Simulation summary

At the r²SCAN level, trigonal Ag2 Ba1 Sb2 Sr1 (space group #164) (remark: without LO-TO splitting) shows a highest-frequency Γ mode without LO–TO splitting of 149 1/cm.
According to r²SCAN+rVV10, tetragonal Ni2 Si2 Ta1 (space group #139) has an electronic DOS in a window of about ±0.2 eV centered on the Fermi energy of 0.459 states/eV per atom.
According to GFN1-xTB (tight binding), rhombohedral Al6 As7 Ga1 (space group #160) has a lowest optical phonon frequency at Γ (imaginary shown as negative) of 30.16 1/cm.
When C2 Co1 N2 S2 (C2/m) at ambient pressure is measured, the volume is 16.55 Å³/atom (2 K, diffraction). According to r²SCAN+rVV10, monoclinic C2 Co1 N2 S2 (space group #12) (at p = 2 GPa) has a volume of 15.0 Å³ per atom.
At the HSE level, monoclinic ordered In0.25Ga0.75As (space group #6) shows a volume of 24.3 Å³ per atom.
According to LDA, orthorhombic C4 Hf2 Nb1 V1 (space group #65) has an electronic DOS in a window of about ±0.2 eV centered on the Fermi energy of 0.414 states/eV per atom.
At the r²SCAN level, monoclinic Br3 N1 Y2 (space group #12) shows a formation enthalpy of -2.22 eV per atom.
Measurements on CoFe (Pm-3m) find a volume of 11.66 Å³/atom (diffraction). According to EAM (force field), B2 CoFe (space group #221) has a volume of 11.4 Å³ per atom.